half-Heusler YNiSb (+1.6% biaxial strain parallel to (001)) was studied in GW (G₀W₀@PBE), where its calculated direct band gap equals 1.532 eV.

Within HSE06, TaNbWMo (space group P4/nmm) (remark: doubtful: it includes the strain energy of another functional's geometry) is found to have a relative energy E_rel (reference: F-43m ordering) of -4.692 meV per atom.

Within PET-OMat-S+D3(BJ) (machine-learned potential), C2F3N (space group Cmc2_1) (under 3 GPa pressure) is found to have a volume per atom of 12 Å³/atom.

Cl (space group Cmce) (uniaxial [100] strain of +0.75%) was studied in QSGW, where its calculated direct band gap equals 7.538 eV.

LaCoPtSi2 (space group P4/nmm) was studied in r²SCAN, where its elastic stiffness coefficient c13 equals 106.9 GPa, its elastic stiffness coefficient c33 equals 194.6 GPa, its elastic stiffness coefficient c44 equals 72.74 GPa, its largest on-site spin moment equals 0.817 μB, its Hill-averaged Poisson ratio equals 0.302 and its polycrystalline longitudinal elastic wave velocity vl equals 5.068 km s⁻¹.

Within HSE06+D3(BJ), HfTiSnS6 (space group Cm) (remark: doubtful: it includes the strain energy of another functional's geometry) is found to have an enthalpy of formation of -1.3 eV per atom.

Within r²SCAN, SrSnO3 (space group Imma) (uniaxial [010] strain of +3.6%) is found to have a volume per atom of 14 Å³/atom. As measured, unstrained SrSnO3 (Pnma) has a volume of 13.13 Å³/atom (diffraction).

Within evGW0@r2SCAN, O (space group Pnnm) is found to have a calculated direct band gap of 8.333 eV.

Within r²SCAN, TaCo5 (space group P-62m) is found to have a magnetic moment of 1.0 μ_B/atom.

Within GGA-PBEsol, CdMg3Te4 (space group Pmm2) is found to have a bulk modulus of 38 GPa.

Within MACE-MPA-0 (machine-learned potential), SbInO3 (space group Cm) is found to have a bulk modulus of 63 GPa.

Within HSE06, Ta3NbO6 (space group P-1) (ε = +2.4% along [100], all other strain components zero) is found to have a calculated direct band gap of 1.039 eV.

Within PBEsol+DMFT, Cr2MoCu12 (space group I4/m) is found to have a maximum dynamically screened moment of a d shell in the paramagnetic state of 3.907 μB and a largest equal-time local magnetic moment of any d shell of 4.054 μB.

Rb4BeAsP (space group P1) was studied in GGA-PBEsol, where its bulk modulus equals 16 GPa.

Na4AlGaF10 (space group C2/m) (+1.8% shear strain between [100] and [010]) was studied in r²SCAN, where its median optical excitation energy equals 16.45 eV, its ΔE vs. the undeformed cell equals 0.209 meV per atom and its shear stress τ equals 0.320 GPa.

Y5OSe4 (space group I4/m) was studied in r2SCAN+D3(BJ)-ATM, where its electronic density of states near the Fermi level (within about 0.2 eV) equals 0.512 states/eV per atom.